[r²SCAN+rVV10] NaTl-type LiIn: unit-cell edge length a = 6.794 Å; vs experimental value: a = 6.8 Å (B32)
[DFT-r2SCAN] MnBr2 in P-3m1, trigonal: unit-cell edge length a = 3.869 Å, lattice constant c = 6.522 Å; vs experimental value: a = 3.89 Å
[PBE+D3] Ir2S3 in Pbcn, orthorhombic: unit-cell edge length a = 8.448 Å, lattice parameter b = 6.009 Å, lattice constant c = 6.134 Å
[revPBE+D3] CsCdInTe3 in C2/c, monoclinic (remark: it relaxed far from the starting structure): unit-cell edge length a = 12.535 Å, lattice parameter b = 12.534 Å, lattice constant c = 24.466 Å, interaxial angle β = 100.57 deg
[SCAN] ZnAs2 in P21/c: unit-cell edge length a = 9.245 Å, lattice parameter b = 7.693 Å, lattice constant c = 8.015 Å, interaxial angle β = 102.52 deg; vs experimental value: a = 9.287, b = 7.691, c = 8.01 Å (X-ray diffraction, on the paper's own axes)
[PBE0] Pd(IO3)2 in Pbca, orthorhombic: unit-cell edge length a = 6.208 Å, lattice parameter b = 6.367 Å, lattice constant c = 14.755 Å; vs experimental value: a = 5.839, b = 6.037, c = 15.071 Å (293 K, diffraction, on the paper's own axes)
[vdW-DF3-opt2] rock-salt RbF in Fm-3m: unit-cell edge length a = 5.613 Å; vs experimental value: a = 5.64 Å (cF8)
[DFT-PBE] hexagonal perovskite Ba5Ta4O15: unit-cell edge length a = 5.840 Å, lattice constant c = 11.958 Å; vs experimental value: a = 5.776, c = 11.82 Å (5H)